DFT results

NbReSe4 (P-6m2) by PBE+D3(BJ) => density ρ 8.157 g/cm3, average nearest-neighbor distance 2.553 Å, lattice constant a 3.382 Å, cell length c 12.23 Å, avg. NN distance at the Nb site (6 neighbors) 2.584 Å
HT-clinoenstatite MgO3Si by RPBE (remark: doubtful: it includes the strain energy of another functional's geometry) => relative energy E_rel (reference: Pbcn structure) 0.440 meV atom⁻¹
fluorite-type CoSi2 (Fm-3m) by rSCAN => N(E) within ~0.2 eV of EF 0.323 states/eV per atom, avg. Fermi velocity vF 7.947 10⁵ m/s
monoclinic titanium indium nitride TiInN2 (C2/m), ε_[010] = +1%, uniaxial by DFT-PBE => lattice constant a 10.39 Å, lattice constant b 3.167 Å, cell length c 5.697 Å, density ρ 6.840 g/cm3, average nearest-neighbor distance 2.156 Å, minimum first-shell distance around In 2.227 Å
tetragonal CsO2 (I4/mmm), (001) in-plane biaxial strain of +2%, no out-of-plane cell relaxation by AM05 => N(E) within ~0.2 eV of EF 2.340 states/eV per atom, avg. Fermi velocity vF 0.897 10⁵ m/s, E_strain 1.544 meV atom⁻¹, mean biaxial stress (tension positive) 0.777 GPa
orthorhombic ordered In0.75Ga0.25P (Amm2), -0.75% isotropic strain within the (001) plane by PET-MAD-S 1.6 (machine-learned potential) => E_strain 0.789 meV atom⁻¹, mean biaxial stress (tension positive) -0.699 GPa
FePt2Au (P4/mmm) by DFT-PBEsol (remark: not the ground state) => formation energy per atom -0.03 eV per atom
tetragonal intermetallic Fe2Co3Pt7Ni2 (P4mm) by SevenNet-0 (machine-learned potential) => bulk modulus K 208 GPa
wurtzite Si0.5Ge0.5 by DFT-PBEsol (remark: without LO-TO splitting) => ω_max(Γ) 404 cm-1 [experimental value: Si0.5Ge0.5 (diamond-type random alloy, Fd-3m): highest zone-centre phonon 490 cm⁻¹ (film, 300 K, Raman scattering)]
monoclinic lanthanum yttrium aluminum oxide LaY2AlO6 (Cm) by DFT-PBE => formation energy per atom -3.24 eV per atom
tetragonal strontium zirconium ruthenium oxide Sr2ZrRuO6 (I4/m), -0.8% isotropic strain within the (100) plane by DFT-PBE => magnetic moment 0.20 μB per atom
CsLuTi2O6 (Amm2), at 3 GPa by DFT-r2SCAN => average volume per atom 12.4 Å^3/atom